formula  space group  functional  mean atomic volume [A^3/atom]  experiment
Rh-Cu-Zn compound RhCuZn3  Cmcm  DFT-r2SCAN  13.2  -
rubidium calcium uranium oxide (Rb3Ca2UO6)  C2/m  r2SCAN+U  17.2  -
Cs2SnO12H6  P-3  r2SCAN+rVV10  11.7  volume = 12.02 Å³/atom (150 K, diffraction)
cesium platinum phosphide (Cs4PtP2)  R-3m  r2SCAN+rVV10  41.0  -
niobium ruthenium phosphide (NbRu3P2)  Pmc21  DFT-r2SCAN  13.6  -
indium zirconium chloride (InZrCl5)  C2/c  r2SCAN+rVV10  27.9  -
BaPtSbO6  P312  DFT-r2SCAN  15.7  -
La2Ir2In  P4/mbm  DFT-r2SCAN  23.8  -
CuAgGa2Po2Se2  C2  r2SCAN+rVV10  26.9  -
SiAs2  Pnma  r2SCAN+rVV10  23.4  SiAs2 (Pa-3): volume = 18.21 Å³/atom (diffraction)
C6H12CaO14P2  P-1  r2SCAN+rVV10  9.6  volume = 10.33 Å³/atom (diffraction)
BaSrAuAl  R3m  r2SCAN+rVV10  37.4  -
C17H14NOP  P-1  r2SCAN+rVV10  9.9  -
Ba-Rh-Pd-Pt compound Ba6RhPd2Pt  R3  DFT-r2SCAN  38.8  -
CrSeBr  P3m1  r2SCAN+rVV10  23.1  -
Sc-Co-Ga compound ScCo2Ga3  Cmcm  DFT-r2SCAN  14.6  -
Sr2InPuO6  P21/c  r2SCAN+U  14.6  -
CsSnVBr6  P312  r2SCAN+U+rVV10  37.9  -
YRh3C  Pm-3m  DFT-r2SCAN  14.3  -
GdYO2Br2  P4mm  r2SCAN+rVV10  20.2  -
Hf-Pt compound Hf2Pt  Fd-3m  DFT-r2SCAN  20.1  -
K5Pb2S5  C2/m  r2SCAN+rVV10  30.6  -
Cu3Co(OH)6Cl2  P21  r2SCAN+U  10.5  -
Ba7BiSb2O2  I4/mmm  r2SCAN+rVV10  34.2  -
barium nickel silicide (BaNiSi3)  Cmcm  DFT-r2SCAN  18.6  -
hafnium selenide (HfSe)  I41md  DFT-r2SCAN  19.4  -
yttrium chromium iridium oxide (YCrIrO6)  P-31c  r2SCAN+U  12.0  -
zirconium zinc oxide (Zr4ZnO2)  Cmcm  DFT-r2SCAN  15.4  -
strontium chromium manganese phosphide (SrCrMnP2)  I-4m2  DFT-r2SCAN  19.3  -
Rb4Ce3BiTe8  R-3m  r2SCAN+rVV10  39.4  -
niobium cobalt boride (Nb3CoB7)  Cmcm  DFT-r2SCAN  9.1  -
silver gold germanide (AgAu4Ge)  Amm2  DFT-r2SCAN  17.6  -